DFT results

Ta2O5 (Cmmm), (010) surface plane, 13.0 Å thick film | LAK | electron affinity χ: 4.4 eV [measured: Ta2O5 (phase not stated): electron affinity = 3.3 eV]
ordered Mg0.5Zn0.5S (R3m), (11-20) surface plane, 3.9 Å thick film | optB88-vdW | valence band maximum below the vacuum level: 6.7 eV
Zn4Se2TeS (I-42m), (100) surface plane, 14.2 Å thick film | PBEsol | theoretical bandgap: 0.6 eV
KLiSe (P4/nmm), Zn substituting for Li, 1 in 16 | PBEsol (remark: doubtful: the moment doesn't fit the electron count, so bands are partly filled on this k-mesh) | theoretical max. energy gap near EF: 2.163 eV | theoretical highest occupied to lowest unoccupied eigenvalue gap: 0.000 eV
ordered In0.8Ga0.2As (Cm), neutral As antisite on the In site (As_In) (site 1 of 4), calculated in a cell of 30 atoms | r²SCAN+rVV10 (remark: doubtful) | M_tot per cell: 0.220 Bohr magnetons | maximum spin magnetic moment on a single atom: 0.031 Bohr magnetons
LaOI (P4/nmm), atomically thin sheet, 1-layer | PBE+D3(BJ) | valence band maximum below the vacuum level: 6.5 eV
Al2Au (I4/mcm), neutral Al antisite on the Au site (Al_Au), 24-site supercell, μ_Au at the Au-rich limit | r2SCAN (remark: doubtful: it includes the strain energy of another functional's geometry) | ΔEf: 0.7 eV
Bi3SbSe3Te3 (P1), Pb dopant on a Bi site (Pb_Bi) (site 1 of 3), sublattice concentration 1/9 | r²SCAN+rVV10 (remark: doubtful: it includes the strain energy of another functional's geometry) | ΔE_sub: 0.0 eV
Sn3SSe5, Bi dopant on a Se site (Bi_Se) (site 3 of 5) in a sheet, sublattice concentration 1/15 | PBEsol (remark: doubtful) | M_tot per cell: 1 Bohr magnetons
Zn3S2Se (Cm) | PBEsol | atomic volume: 20 Å³/atom
C54 TiSi2 (Fddd), (100) surface plane, 4.8 Å thick film | optB88-vdW | E_vac − EF: 4.2 eV [measured: TiSi2 (Fddd): work function = 4.53 eV (photoemission in ultrahigh vacuum)]
Rh3Te4 (C2/m) | PBEsol | mean interatomic distance between rhodium and its 7 nearest neighbouring atoms: 2.705 Å
θ-Al2O3 | revPBE (remark: doubtful: it includes the strain energy of another functional's geometry) | ΔHf: -2.7 eV atom⁻¹ [measured: Al2O3 (amorphous): formation enthalpy = -1632 kJ/mol (298 K)]
NaTlO2 (R-3m), In dopant on a Tl site (In_Tl), sublattice concentration 1/7 | PBEsol | ΔE_sub: -2.3 eV
zinc-blende Si0.5Ge0.5, neutral native Ge interstitial (Ge_i), 32-site supercell, μ_Ge at the Ge-rich limit | PBEsol | ΔEf: 3.0 eV
AlTaO4, (001) surface slab, approx. thickness 10 Å, Te instead of the outermost O | LDA | valence band maximum below the vacuum level: 4.8 eV
In6Se5S (Cm), atomically thin sheet, 1-layer | PBE+D3(BJ) | theoretical smallest direct gap: 1.784 eV
cubic AlAs | PBEsol | ΔHf: -0.4 eV atom⁻¹ [measured: formation enthalpy = -27.8 kcal/mol (298 K)]
Si3GeSn2 (P3m1) | PET-OMAD-S (machine-learned potential) | Voigt–Reuss–Hill shear modulus: 28.24 GPa | Young's modulus (Voigt–Reuss–Hill average): 73.25 GPa | C11: 91.63 GPa | C12: 39.59 GPa | C13: 40.63 GPa | C33: 120.9 GPa
Ni3S2 (R32) | PBEsol | ΔHf: -0.5 eV atom⁻¹ [measured: formation enthalpy = -47.5 kcal/mol (298 K, H2-H2S equilibrium)]
ScInAl2O6 (P-3m1), Zn dopant on an Al site (Zn_Al), sublattice concentration 1/6 | HSE06 | theoretical max. energy gap near EF: 3.919 eV | theoretical highest occupied to lowest unoccupied eigenvalue gap: 0.462 eV | M_tot per cell: 1 Bohr magnetons | maximum spin magnetic moment on a single atom: 0.271 Bohr magnetons
MoTe2 (P21/m), neutral Te vacancy (site 1 of 4), 24-atom cell, Mo-rich | r²SCAN+D3(BJ) | ΔEf: 2.6 eV
Sb4S3SeTe2 (Pm), sheet, 3 layers | PBE+D3(BJ) (remark: doubtful) | valence band maximum below the vacuum level: 4.7 eV
MnNiP (Pnma), (010) surface plane, 5.2 Å thick film | PBE (remark: doubtful: it includes the strain energy of another functional's geometry) | E_surf: 1.9 J/m²